First-principles data

compound, space group, system, functional, remark, workfunction [eV], measured
PdCo(11-20) surface, #187, 6.6 Å film, PBEsol, -, 4.68, -
hexagonal Mn3Ga, P63/mmc, "(0001) surface, 6.3 Å film", PBEsol, not the ground state; doubtful, 4.68, -
tungsten monophosphide (WP), #109, "(100) surface, 6.4 Å film", PBEsol, -, 4.96, -
PdTiGe(10-10) surface, #189, 9.6 Å film, PBE, -, 4.42, -
SbGaSe2Te, C2/m, "sheet, 1 layer", vdW-DF-C09, -, 5.41, -
Co2Fe3(001) surface, #139, 7.0 Å film, PBEsol, -, 4.09, -
Mg2CdO3, P-3m1, "(10-10) surface, 10.8 Å film", PBE, -, 3.75, -
NaMnP, P4/nmm, "(100) surface, 11.1 Å film", r2SCAN, doubtful, 2.91, -
stannous selenide (SnSe), -, "thin (110)-oriented layer, about 11 Å thick, with S for the outermost Se", PW91, "doubtful: the k-mesh, or the interpolation on it, may be too coarse", 4.05, -
face-centered cubic gold(001) surface, -, 4.1 Å film, rSCAN, -, 5.35, "work function 5.47 eV (fcc, single crystal, (001) face)"
hcp elemental ruthenium(0001) surface, -, 4.2 Å film, PBEsol, -, 5.12, work function 5.4 eV ((0001) face)
TiNiGa, P-62m, "(10-10) surface, 5.8 Å film", PBEsol, -, 4.31, -
Au2In3Sn, R3m, "(11-20) surface, 4.6 Å film", PBEsol, -, 4.29, -
CdI2-type iron dibromide, -, "2D sheet, 4 layers", rev-vdW-DF2, -, 5.42, -
barium silicide (BaSi2), #141, "(110) surface, 8.3 Å film", PBE, -, 3.13, -
B3As2Sb(11-20) surface, #156, 5.2 Å film, revTPSS, -, 5.20, -
4H-metallic silver(0001) surface, #194, 4.7 Å film, PBE+D3(BJ), "doubtful: the k-mesh, or the interpolation on it, may be too coarse", 4.55, "Ag (phase not stated): work function 4.5 eV (approximate value, before Cs deposition)"
IrRh5, -, "(100) film, about 13 Å thick ({111} on the underlying cubic axes)", LDA, -, 5.48, -
NiCoSi2, -, "thin (010)-oriented layer, about 12 Å thick (on the ordered crystal's own axes), with Ir for the outermost Co", PBE, -, 4.56, -
TaTiHfN3(11-20) surface, #156, 9.2 Å film, r2SCAN, -, 3.39, -
GePb2(100) surface, #119, 9.3 Å film, PW91, -, 3.75, -
Al3PtCoNi(110) surface, #99, 8.1 Å film, PBE, -, 4.86, -
TaVN2, P-6m2, "(11-20) surface, 8.6 Å film", PBEsol, -, 3.99, -
RuNi(11-20) surface, #166, 7.9 Å film, WC, -, 4.27, -